Calculated properties

PdAu2In (P4/mmm) by r²SCAN → a 4.077 angstrom, unit cell dimension c 4.201 angstrom
ScHfMn4 (F-43m, no. 216), Re_Mn, on 1 of 16 sublattice sites by PBEsol → a 6.901 angstrom, average distance from the dopant site to its 6 nearest neighbors 2.481 angstrom, atomic volume change ΔΩ/Ω0 1.767 %
Nb14PtSn (Cmmm, no. 65), Zr_Nb (site 6 of 6), with 3.57% zirconium by r²SCAN → a 6.863 angstrom, b 9.242 angstrom, unit cell dimension c 9.141 angstrom, average distance from the dopant site to its 14 nearest neighbors 3.087 angstrom, atomic volume change ΔΩ/Ω0 0.606 %
Hf3Zr2CN4 (I4mm, no. 107), Si_C, on 1 of 5 sublattice sites by r²SCAN → a 3.256 angstrom, unit cell dimension c 23.06 angstrom, average distance from the dopant site to its 6 nearest neighbors 2.442 angstrom, atomic volume change ΔΩ/Ω0 2.037 %
ilmenite-type CuVO3 (R-3, no. 148), Zr_Cu, on 1 of 8 sublattice sites by r²SCAN → a 4.980 angstrom, unit cell dimension c 14.10 angstrom, average distance from the dopant site to its 6 nearest neighbors 2.104 angstrom, atomic volume change ΔΩ/Ω0 2.376 %
LaAu4ZnAl2 (R-3m, no. 166) by r²SCAN → a 4.405 angstrom, unit cell dimension c 27.53 angstrom
Pb2SSe (Cm) by r²SCAN → a 14.26 angstrom, b 4.295 angstrom, unit cell dimension c 12.19 angstrom
namansilite (NaMnSi2O6) by HSE06 → a 9.506 angstrom, b 8.620 angstrom, unit cell dimension c 5.382 angstrom; vs experimental value: a = 9.513, b = 8.621, c = 5.354 Å (295 K, on the paper's own axes)
FeSi-type PtAl, Cu_Pt, on 1 of 16 sublattice sites by r²SCAN → a 4.872 angstrom, average distance from the dopant site to its 7 nearest neighbors 2.628 angstrom, atomic volume change ΔΩ/Ω0 -0.366 %
HfZr2NbN4 (R-3m) by r²SCAN → a 3.206 angstrom, unit cell dimension c 31.26 angstrom
ScNbAs (P4/nmm, no. 129), Hf_Sc, on 1 of 8 sublattice sites by r²SCAN → a 3.848 angstrom, unit cell dimension c 7.448 angstrom, average distance from the dopant site to its 5 nearest neighbors 2.803 angstrom, atomic volume change ΔΩ/Ω0 -0.425 %
YSnF7 (P21) by PBEsol → a 5.945 angstrom, b 5.737 angstrom, unit cell dimension c 8.149 angstrom